Formula; Space group; Functional; V/N [Å³/atom]; experimental value
Y2PdGe2; P4/mbm, No. 127; r²SCAN; 20.6; -
YbPd2Si; Pnma, No. 62; r²SCAN; 17.4; volume = 16.92 Å³/atom (298 K, diffraction)
CrIrGa2; Fm-3m, No. 225; PET-OMat-S (machine-learned potential); 14.3; -
Mg2Zn8Se2Te5S3; Pm; r²SCAN; 25.2; -
CdHg2S3; Cmc21, No. 36; GGA-PBEsol; 25.3; -
HgSe; Cmc21; GGA-PBEsol; 28.9; HgSe (F-43m): volume = 28.15 Å³/atom (diffraction)
In4AlN5; Cm, No. 8; PET-MAD-S 1.6 (machine-learned potential); 14.4; -
Ba5O4; I4/m, No. 87; AM05; 23.8; -
CaLa4Au5; P4/mmm, No. 123; GGA-PBEsol; 25.2; -
Sc3Ga2N5; Immm, No. 71; HSE06; 10.6; -
La2YIn3SeS5; Cm, No. 8; HSE06; 28.4; -
stibnite Sb2S3; Pnma, No. 62; r2SCAN+D3(BJ); 24.5; volume = 24.38 Å³/atom (293 K, diffraction)
Ta4Pt4Si3Ge; Pm; SevenNet-0 (machine-learned potential); 15.6; -
SeS7; P1, No. 1; MACE-MPA-0+D3(BJ) (machine-learned potential); 27.3; -
VMo3; Fm-3m, No. 225; PET-OMat-S (machine-learned potential); 15.2; -
WAs; Pnma; SevenNet-l3i5 (machine-learned potential); 16.6; -
ZrTiPd; P4/nmm, No. 129; BEEF-vdW; 18.3; -
B4Si4Ge4AsP3; P-4, No. 81; r²SCAN; 16.2; -
CaMgSb; I4/mmm, No. 139; GGA-PBEsol; 26.0; -
Hf2PtS2Te4; Cm, No. 8; r2SCAN+D3(BJ); 27.2; -
RbEuS2; R-3m; GGA-PBEsol; 27.7; volume = 28.12 Å³/atom (293 K, diffraction)
HfPt2S6; R-3, No. 148; vdW-DF3-opt1; 19.9; -
W2Cr; I4/mmm, No. 139; r²SCAN; 14.5; -
Mg2GeO4; P-3m1, No. 164; PBEsol0; 10.8; Mg2GeO4 (Fd-3m): volume = 10.01 Å³/atom (diffraction)
SrY2Ni4Ga2; C2/m; GGA-PBEsol; 18.1; -
V2WB6; P6/mmm; r²SCAN; 8.1; -
BaBiAgSSe2; Cmcm, No. 63; r²SCAN; 26.9; -
LaCuSTe; P21/c; r²SCAN; 23.7; volume = 23.46 Å³/atom (153 K, diffraction)
Hg2Mg3ZnSSe5; Cm, No. 8; HSE06; 26.2; -
Cs2PtF6; Fm-3m, No. 225; r²SCAN; 20.3; -
WSe3; Cmcm, No. 63; r2SCAN+rVV10; 24.5; -
In3Ga2As4Sb; Cm; GGA-PBEsol; 27.0; -